Simulation summary

* ThCr2Si2-type LaCo2P2 (I4/mmm): GGA-PBE cell volume per atom 16 Å3/atom
* Co6ZnGeC2 (P4/mmm, No. 123), biaxially strained by -1.6% in the (001) plane: r²SCAN cell volume per atom 10 Å3/atom
* Zr3Ge3N8 (R3, No. 146), biaxially strained by -1% in the (0001) plane: GGA-PBEsol energy relative to the unstrained structure 2.325 meV/atom, direction-averaged in-plane stress σ_ip (positive for tension) -2.833 GPa
* FeCoPtNi (Pmmm, No. 47), +1% axial strain in the [010] direction: GGA-PBEsol net magnetization 1.4 μB/atom [experiment: unstrained Fe0.25Co0.25Ni0.25Pt0.25 (alloy, Fm-3m): saturation moment per atom 1.464 μB (magnetization isotherm at 50 K)]
* PtCu2Al2 (R3m): EAM (force field) (remark: doubtful: it relaxed to a cell whose proportions differ from the given one's by over 8%) single-crystal elastic constant C44 32.19 GPa, Poisson's ratio (Hill) 0.355, longitudinal sound speed in the polycrystalline material 4.384 km s⁻¹, polycrystalline transverse sound velocity 2.079 km s⁻¹, Θ_D (elastic) 288.0 K
* wurtzite SiGe, biaxially strained by +1.2% in the (0001) plane: vdW-DF-cx lowest optical phonon frequency at Γ (imaginary shown as negative) 62.86 cm^-1
* SrPb (Cmcm), +2% uniaxial strain along [100]: GGA-PBEsol maximum distance from Sr to its first-shell neighbors 3.972 Å, average Poisson strain -0.462 %
* pyrite-type MgTe2 (Pa-3), +1.5% biaxial strain in the (111) plane: HSE06@PBE theoretical smallest direct gap 1.833 eV
* SbInSe2Te, sheet, biaxially strained in plane by +1%: GLLB-SC theoretical smallest direct gap 0.620 eV
* ZrSSe (P-6m2, No. 187): optB88-vdW (remark: doubtful) N(E) within ~0.2 eV of E_F 0.189 states/eV per atom
* IrGe (Pnma, No. 62): TPSS N(E) within ~0.2 eV of E_F 0.527 states/eV per atom
* Ge3Si3N8 (R-3m, No. 166): GGA-PBEsol average electron effective mass 0.33 m_e